Computed values

| Formula | Space group | Case | Method | Remark | Result | measured |
|---|---|---|---|---|---|---|
| chalcopyrite BeGeN2 | - | C_N | hybrid DFT (HSE06) | - | E(1+/0) - E_VBM 0.34 eV; E_CBM - E(1+/0) 4.12 eV; E(0/1−) - E_VBM 1.48 eV; E_CBM - E(0/1−) 2.98 eV | - |
| (103)-oriented SrCu2(BO3)2 surface | I-42m | O termination above Cu, from the bulk band edges | hybrid DFT (HSE06) | - | E_vac − E_CBM 1.91 eV | - |
| cubic Y2O3 | - | Ag_i | r2SCAN with HSE06 band edges | - | E(3+/2+) - E_VBM 0.62 eV; E_CBM - E(3+/2+) 5.04 eV; E(2+/1+) - E_VBM 1.03 eV; E_CBM - E(2+/1+) 4.62 eV | - |
| Cs2Mo3As3 | P-6m2 | (11-20) surface, ending in 2 As over Cs | r2SCAN+rVV10 | - | mean of the two principal surface stresses (tension positive) 0.2 N/m | - |
| zincblende BN | - | aluminum–vacancy pair moving on the boron sublattice, triply negative | hybrid DFT (HSE06) | this method missed its lab check | 3D migration barrier 3.36 eV | - |
| A-La2O3 | - | N_O-Ge_La associate | PBE0 | the host may rearrange around Ge_La–N_O(-2) | E(0/2−) - E_VBM 4.04 eV | - |
| Lu3Ga5O12 | Ia-3d | - | DFT (r2SCAN) | - | calculated minimum direct band gap 4.05 eV | optical gap = 5.53 eV (295 K, absorption onset) |
| La3Nb0.2Sb0.8O7 | Cmcm | disordered solid solution | DFT (r2SCAN) | - | cell volume per atom 15.0 Å³/atom | - |
| K2LiGaF6 | Fm-3m | Li vacancy | DD-RSH-CAM | further charges may be stable | E(1+/1−) - E_VBM 3.85 eV; E_CBM - E(1+/1−) 9.60 eV | - |
| BaYAgSe3 | Cmcm | V_Y, in the growth environment that most promotes this defect | r2SCAN+rVV10 with HSE06 band edges | further charges may be stable | ΔH_f (E_F = E_VBM + E_g/2) 1.01 eV | - |
| La5P4Se | Immm | (011) surface, ending in half a plane of Se over La | r2SCAN+rVV10 | - | mean of the two principal surface stresses (tension positive) 0.5 N/m | - |
| CaIr2Si2 | I4/mmm | (101) surface, ending in Si over Ir | DFT (r2SCAN) | - | surface energy γ 1.99 J m-2 | - |
| GaAl3N4 | Cm | V_Al[0], Wyckoff position 2a at (0.75, 0, 0.08), Al-rich limit | DFT (r2SCAN) | - | unrelaxed E_form 10.23 eV; net moment change 3 μ_B | - |
| YCuSe2 | C2/m | Se_i | r2SCAN with HSE06 band edges | further charges may be stable | 0–0 transition energy for hole capture starting from charge state -1 1.67 eV; Franck-Condon shift d_FC for capture of a hole by a center of charge -1 0.78 eV; average phonon energy for hole capture in charge state -1 16 meV; HR factor S, lower limit (h⁺ capture, charge state -1) 49.4; classical nonradiative hole-trapping barrier (defect charge -1 before capture) 0.25 eV; emission maximum assuming radiative hole capture by a center of charge -1 0.88 eV | - |
| BaBi2B4O10 | P21/c | Bi vacancy, site 4e at 0.27 0.65 0.63 | hybrid DFT (HSE06) | - | E(2+/1+) - E_VBM 0.46 eV; E_CBM - E(2+/1+) 4.24 eV; E(1+/1−) - E_VBM 1.27 eV; E_CBM - E(1+/1−) 3.43 eV; E(1−/3−) - E_VBM 1.69 eV; E_CBM - E(1−/3−) 3.01 eV | - |
| Sc2WO6 | P4_2/mnm | V_W | r2SCAN with HSE06 band edges | - | number of singly occupied orbitals in the +2 charge state 0.00; number of singly occupied orbitals in the +1 charge state 1; number of singly occupied orbitals in the 0 charge state 0.00; number of singly occupied orbitals in the -1 charge state 1; number of singly occupied orbitals in the -2 charge state 0.00; number of singly occupied orbitals in the -4 charge state 0.00 | - |
| (110)-oriented B1 MnO surface | - | MnO termination above MnO | r2SCAN+U | - | out-of-plane displacement of outer oxygen atoms (positive away from the slab centre) -0.09 Å; out-of-plane displacement of outer manganese atoms (positive away from the slab centre) -0.11 Å | - |
| orthorhombic Ta3N5 | - | Cr_Ta, 8f (0, 0.13, 0.56), at equilibrium with the competing phases the host would decompose into | r2SCAN with HSE06 band edges | - | ΔE_f(q = +1) with the Fermi energy at the VBM 1.89 eV; ΔE_f(q = 0) with the Fermi energy at the VBM 2.66 eV; ΔE_f(q = -1) with the Fermi energy at the VBM 3.66 eV; ΔE_f(q = -2) with the Fermi energy at the VBM 4.96 eV | - |
| (010)-oriented Sr2ScGeSe5 surface | Cmc2_1 | a half layer of Se termination above Se | r2SCAN+rVV10 | - | out-of-plane displacement of outer selenium atoms (positive away from the slab centre) 0.01 Å | - |
| (010)-oriented Ti5Te surface | Cmmm | 2 Ti termination above 2 Ti | DFT (r2SCAN) | - | vacuum work function 4.01 eV | - |
| Mg4TeSe3 | R3m | Tb_Mg, Wyck. 3a, frac. coords. 0 0 0.49 | r2SCAN+rVV10 with HSE06 band edges | further charges may be stable; 4f levels left out | E(1+/0) - E_VBM 2.04 eV; E_CBM - E(1+/0) 0.42 eV | - |
| CaAl4S7 | Pmn2_1 | S_Al, 4b lattice site, (x, y, z) = (0.12, 0.65, 0.22), growth limit where this defect forms most easily | r2SCAN with HSE06 band edges | further charges may be stable | ΔE_f(q = +1) with the Fermi energy at the VBM 0.46 eV; ΔE_f(q = 0) with the Fermi energy at the VBM 2.02 eV; ΔE_f(q = -1) with the Fermi energy at the VBM 3.73 eV; ΔE_f(q = -2) with the Fermi energy at the VBM 6.95 eV; ΔE_f(q = -3) with the Fermi energy at the VBM 10.00 eV | - |
| HgNp2Br8 | C2/m | - | r2SCAN+rVV10 | - | calculated band-gap energy 0.39 eV | - |
| 4H-SiC | - | V_Si-Ti_Si associate | DFT (r2SCAN) | Ti_Si–v_Si(-4) may not be converged; Ti_Si–v_Si can rearrange into a lower defect; v_Si can rearrange into a lower defect | pairing energy ((Ti_Si–V_Si)[4−] from Ti_Si[1−] + V_Si[3−], isolated defects minus complex) 0.57 eV | - |